{"formula": "CeCo3B2", "sg": "P6/mmm, hexagonal", "xc": "DFT-r2SCAN", "V/N [A^3/atom]": 11.0, "lab value": "volume = 11.23 Å³/atom (diffraction)"}
{"formula": "BaPbTeO6", "sg": "P312, trigonal", "xc": "DFT-r2SCAN", "V/N [A^3/atom]": 16.7}
{"formula": "Ba2Pd3Zn5", "sg": "Ibam, orthorhombic", "xc": "DFT-r2SCAN", "V/N [A^3/atom]": 21.3}
{"formula": "AgCu3F7", "sg": "C2/m, monoclinic", "xc": "r2SCAN+U", "V/N [A^3/atom]": 12.3}
{"formula": "RbPbIrCl6", "sg": "P-31c, trigonal", "xc": "r2SCAN+rVV10", "V/N [A^3/atom]": 30.6}
{"formula": "FeNi6Rh", "sg": "P-6m2, hexagonal", "xc": "DFT-r2SCAN", "V/N [A^3/atom]": 11.2}
{"formula": "Na2MnNp2S6", "sg": "C2/m, monoclinic", "xc": "DFT-r2SCAN", "V/N [A^3/atom]": 24.1}
{"formula": "C10H14N2O3", "sg": "P-1, triclinic", "xc": "r2SCAN+rVV10", "V/N [A^3/atom]": 8.4}
{"formula": "YTi2Ga2", "sg": "I4/mmm", "xc": "DFT-r2SCAN", "V/N [A^3/atom]": 19.7}
{"formula": "Sr4CrN4", "sg": "Pnma, orthorhombic", "xc": "DFT-r2SCAN", "V/N [A^3/atom]": 19.7}
{"formula": "C15H14N4O", "sg": "P-1, triclinic", "xc": "r2SCAN+rVV10", "V/N [A^3/atom]": 9.1}
{"formula": "Sr6RhPt2", "sg": "P-31m", "xc": "DFT-r2SCAN", "V/N [A^3/atom]": 36.6}
{"formula": "Co3Ni2Rh", "sg": "Fddd", "xc": "DFT-r2SCAN", "V/N [A^3/atom]": 11.3}
{"formula": "Ce2O(AsO4)2", "sg": "Cmce, orthorhombic", "xc": "DFT-r2SCAN", "V/N [A^3/atom]": 16.9}
{"formula": "BaGa2As", "sg": "Cm, monoclinic", "xc": "r2SCAN+rVV10", "V/N [A^3/atom]": 25.1}
{"formula": "RaY2F8", "sg": "C2/m, monoclinic", "xc": "DFT-r2SCAN", "V/N [A^3/atom]": 14.4}
{"formula": "Y4Ir3Au", "sg": "P4/mmm", "xc": "DFT-r2SCAN", "V/N [A^3/atom]": 20.7}
{"formula": "Ag2CuSnS4", "sg": "I-4", "xc": "DFT-r2SCAN", "V/N [A^3/atom]": 22.2}
{"formula": "Ca2Rh3IrSi4", "sg": "P-4m2, tetragonal", "xc": "DFT-r2SCAN", "V/N [A^3/atom]": 16.6}
{"formula": "Ti3Nb2Al3", "sg": "Immm, orthorhombic", "xc": "DFT-r2SCAN", "V/N [A^3/atom]": 16.7}
{"formula": "K3Y3TeS8", "sg": "R-3m, rhombohedral", "xc": "r2SCAN+rVV10", "V/N [A^3/atom]": 26.9}
{"formula": "LaNiN3", "sg": "Cmmm, orthorhombic", "xc": "DFT-r2SCAN", "V/N [A^3/atom]": 13.1}
{"formula": "Tl2CuCoO4", "sg": "Fddd, orthorhombic", "xc": "r2SCAN+U+rVV10", "V/N [A^3/atom]": 19.2}
{"formula": "Ni3PtGa2", "sg": "Cmmm", "xc": "DFT-r2SCAN", "V/N [A^3/atom]": 12.3}
{"formula": "C15 LuRh2", "sg": "Fd-3m, cubic", "xc": "DFT-r2SCAN", "V/N [A^3/atom]": 17.0, "lab value": "volume = 17.04 Å³/atom (diffraction)"}
{"formula": "SrRu4P12", "sg": "Im-3", "xc": "DFT-r2SCAN", "V/N [A^3/atom]": 15.6}
{"formula": "Cs6SI2Br2", "sg": "C2/m", "xc": "r2SCAN+rVV10", "V/N [A^3/atom]": 55.3}
{"formula": "Fe2PtCl8", "sg": "C2/m, monoclinic", "xc": "r2SCAN+U+rVV10", "V/N [A^3/atom]": 26.3}
{"formula": "Tl4Dy3BiS8", "sg": "R-3m", "xc": "r2SCAN+rVV10", "V/N [A^3/atom]": 25.9}
{"formula": "C14H12CoN4", "sg": "C2/c, monoclinic", "xc": "r2SCAN+rVV10", "V/N [A^3/atom]": 10.8}
{"formula": "Y3AgGa2", "sg": "P-3m1, trigonal", "xc": "DFT-r2SCAN", "V/N [A^3/atom]": 23.2}
{"formula": "EuPdPt", "sg": "Imma, orthorhombic", "xc": "DFT-r2SCAN", "V/N [A^3/atom]": 19.4}